Benchmark for C5H6S4 (C2/c)

Volume. Calculations give 12.88 Å³/atom with r2SCAN+rVV10. In the lab it is 13.68 Å³/atom (293 K, diffraction).